Simulation summary

According to r2SCAN, monoclinic Ca2LaVO6 (P21/c, monoclinic) has a net moment of 0.0 μB/atom.
According to PET-OMAD-S+D3(BJ) (machine-learned potential), rhombohedral YInN2 (R-3m, rhombohedral) has an energy of formation of -1.0 eV/atom.
According to PBEsol, hexagonal Ni3Ge2 (P-6m2, hexagonal) has a volume of 13 Å³/atom.
According to PBEsol, CrMnO4 (Cmmm) (-0.75% uniaxial strain along [100]) has a density of states within about 0.2 eV of the Fermi level of 0.348 states/eV per atom, a spin polarisation near the Fermi level of -66.70 %, a largest spin moment on one atom of 2.141 μB, an energy relative to the unstrained cell of 0.778 meV/atom and a uniaxial stress, positive in tension of -3.575 GPa.
At the PET-OMAD-S (machine-learned potential) level, orthorhombic AuAg2Bi2 (Cmce, orthorhombic) (under biaxial strain of +1.2% in the (100) plane) shows an energy relative to the unstrained cell of 2.051 meV/atom and a mean in-plane stress, positive in tension of 1.141 GPa.
According to GW (G0W0 from PBE), cubic BAs (F-43m, cubic) (under biaxial strain of +0.5% in the (001) plane) has a theoretical smallest direct gap of 3.980 eV. In the lab, unstrained BAs (F-43m) shows a smallest direct gap of 4.12 eV (298 K, ellipsometry).
At the PBE level, rhombohedral Hf2Ti2NbN5 (R3m, rhombohedral) (under biaxial strain of -0.5% in the (0001) plane) shows a lattice constant a of 3.100 Å, a lattice constant c of 38.31 Å, a density of 9.620 g/cm³, a mean distance to the nearest neighbour of 2.186 Å, a shortest distance from Hf to its first shell of neighbours of 2.208 Å and a longest distance from Hf to its first shell of neighbours of 2.247 Å.
At the PBEsol level, tetragonal ordered Ba0.5Sr0.5ZrO3 (P4/mmm, tetragonal) shows a volume of 14 Å³/atom.
According to SevenNet-l3i5 (machine-learned potential), tetragonal ZrOS (under biaxial strain of -1% in the (001) plane) has a volume of 14 Å³/atom. Experimentally, unstrained ZrOS (P213) has a volume of 15.40 Å³/atom (diffraction).
At the r2SCAN level, monoclinic ordered Hf0.125Ti0.875Si0.875Ge0.125 (Pm, monoclinic) (at p = 4.5 GPa) shows a density of states within about 0.4 eV of the Fermi level of 0.345 states/eV per atom.
At the PBE level, orthorhombic KLiPdBr4 (Pmmm, orthorhombic) (remark: without LO-TO splitting) shows a top optical phonon of 251 cm-1.
At the PBEsol+U level, monoclinic TaVO4 (P2/m, monoclinic) (remark: not the ground state) shows a theoretical band gap of 0.0 eV.
At the PBE level, hexagonal NbAl5 (P6322, hexagonal) (+0.8% [0001] uniaxial strain) (remark: doubtful: the average over energy may be far from the value at the Fermi level itself, and can even change the other way) shows a density of states within about 0.4 eV of the Fermi level of 0.508 states/eV per atom.
According to LDA, orthorhombic ordered Mg0.5Zn0.5Se (Pmc21, orthorhombic) has a volume of 24 Å³/atom.
At the WC level, hexagonal ThSi (P63/mmc, hexagonal) (starting from the NiAs-type structure) (remark: doubtful: it includes the strain energy of another functional's geometry) shows an energy relative to the Pnma structure of 390.9 meV/atom.
At the PBEsol level, tetragonal Ni2Ga2N (P4/mmm, tetragonal) shows a density of states within about 0.2 eV of the Fermi level of 0.549 states/eV per atom.
According to LDA, monoclinic ordered Ge1.5Si1.5N4 (Cc, monoclinic) (at p = 10 GPa) has a theoretical band gap of 3.9 eV.
At the LDA level, cubic ZrC (at p = 20 GPa) (remark: without LO-TO splitting) shows a top optical phonon of 511 cm-1. Measurements on ZrC (Fm-3m) at ambient pressure find a zone-centre TO phonon of 13 THz (zone-centre optical mode, TO and LO not distinguished).
According to PBE, a 2D form of WSe2 has a lattice constant a of 3.322 Å, a mean distance to the nearest neighbour of 2.550 Å and a height between the outermost atoms of 3.361 Å.
According to PBEsol, In2Al3NP4 (R3m) (on the lattice of In2Al3NAs4) has a theoretical band gap of 0.0 eV.
According to LDA, tetragonal ordered HgS0.4Se0.4Te0.2 (I-4m2, tetragonal) (remark: doubtful: it includes the strain energy of another functional's geometry) has an energy of formation of -0.1 eV/atom.
According to HSE06@PBE, orthorhombic GaAl2B3N6 (Amm2, orthorhombic) has a theoretical smallest direct gap of 3.638 eV.
At the PBE+U level, Eu4PdGa12 (Im-3m) shows a largest spin moment on one atom of 6.690 μB.
At the r2SCAN level, double perovskite Rb2AgSbBr6 shows a volume of 35 Å³/atom.
At the CHGNet 0.3.0 (machine-learned potential) level, Fe7Ni (Im-3m) (+0.8% biaxial strain in the (111) plane) shows an energy relative to the unstrained cell of 1.068 meV/atom and a mean in-plane stress, positive in tension of 1.635 GPa.
According to PBE, hexagonal ScTaInC (P63mc, hexagonal) (under biaxial strain of -0.8% in the (0001) plane) has a theoretical band gap of 0.0 eV.
According to LDA, monoclinic BiNbTe5 (Pm, monoclinic) (remark: doubtful: it includes the strain energy of another functional's geometry) has an energy of formation of 0.2 eV/atom.
At the PBEsol level, rhombohedral ordered Hf0.5Zr0.5C (R-3m, rhombohedral) shows a lattice constant a of 3.280 Å, a lattice constant c of 32.14 Å, a density of 9.777 g/cm³, a mean distance to the nearest neighbour of 2.315 Å, a shortest distance from Zr to its first shell of neighbours of 2.328 Å and a longest distance from Zr to its first shell of neighbours of 2.331 Å.
According to PBEsol, cubic NiFe (Pm-3m, cubic) has a volume of 11 Å³/atom. Experimentally, NiFe (P4/mmm) has a volume of 11.49 Å³/atom (diffraction).
At the PBE+D3(BJ) level, layered hexagonal AlN (initial symmetry P63/mmc) (remark: doubtful: it includes the strain energy of another functional's geometry) shows an energy of formation of -1.4 eV/atom. Experimentally, AlN (hexagonal, P63mc) has a formation enthalpy of -318 kJ/mol, or -1.65 eV/atom (298.15 K).
According to PBE+D3(BJ), monoclinic Sn3S4Se2 (Cm, monoclinic) (under biaxial strain of -1.5% in the (001) plane) (remark: doubtful) has a mean electron mass of 0.33 m_e.
At the PBE level, Sr2SiCO6 (R32) shows a volume of 16 Å³/atom.